DFT results

Compound; Space group; experiment; Theory; Remark; Result
tausonite (SrTiO3); -; shear modulus 116.8 GPa, Young's modulus 285 GPa, C11 318.1 GPa (single crystal, 293 K, ultrasonic), C12 104 GPa (cubic perovskite, resonant ultrasound spectroscopy), C44 125 GPa (cubic perovskite, resonant ultrasound spectroscopy), Poisson's ratio 0.23; rigid-ion Morse (force field); -; "shear modulus (Hill average) 96.33 GPa; Young's modulus (Hill average) 242.8 GPa; elastic constant C11 255.2 GPa; elastic constant C12 125.9 GPa; elastic constant C44 125.9 GPa; Poisson's ratio (Hill average) 0.261"
zinc-blende SiGe; -; -; PET-OMat-S (machine-learned potential); -; "shear modulus (Hill average) 53.19 GPa; Young's modulus (Hill average) 128.2 GPa; elastic constant C11 125.0 GPa; elastic constant C12 46.10 GPa; elastic constant C44 64.97 GPa; Poisson's ratio (Hill average) 0.205"
YScN2 (yttrium scandium nitride); P4/mmm; -; PBE; -; "shear modulus (Hill average) 132.9 GPa; Young's modulus (Hill average) 317.7 GPa; elastic constant C11 352.1 GPa; elastic constant C12 78.08 GPa; elastic constant C13 89.52 GPa; elastic constant C33 345.7 GPa"
TiPN3; Amm2; -; PBE; -; "shear modulus (Hill average) 62.51 GPa; Young's modulus (Hill average) 167.6 GPa; Poisson's ratio (Hill average) 0.341; longitudinal speed of sound in a polycrystal 9.152 km/s; transverse speed of sound in a polycrystal 4.500 km/s; elastic Debye temperature 639.8 K"
Ca6Ge2SO; Fm-3m; -; LDA; doubtful; "shear modulus (Hill average) 38.15 GPa; Young's modulus (Hill average) 93.61 GPa; Poisson's ratio (Hill average) 0.227; longitudinal speed of sound in a polycrystal 5.857 km/s; transverse speed of sound in a polycrystal 3.482 km/s; elastic Debye temperature 404.2 K"
AuNiSb2 (gold nickel antimonide); P-3m1; -; PET-OMat-S (machine-learned potential); -; "shear modulus (Hill average) 29.56 GPa; Young's modulus (Hill average) 80.14 GPa; elastic constant C11 133.7 GPa; elastic constant C12 68.50 GPa; elastic constant C13 66.86 GPa; elastic constant C33 162.1 GPa"
Sn2CSi9; P3; -; GFN1-xTB (tight binding); -; "shear modulus (Hill average) 43.61 GPa; Young's modulus (Hill average) 114.1 GPa; elastic constant C11 161.4 GPa; elastic constant C12 71.85 GPa; elastic constant C13 58.25 GPa; elastic constant C33 195.7 GPa"
Ti2HfCN2; P-3m1; -; SevenNet-l3i5 (machine-learned potential); -; "shear modulus (Hill average) 142.6 GPa; Young's modulus (Hill average) 354.8 GPa; elastic constant C11 412.8 GPa; elastic constant C12 143.2 GPa; elastic constant C13 139.3 GPa; elastic constant C33 407.6 GPa"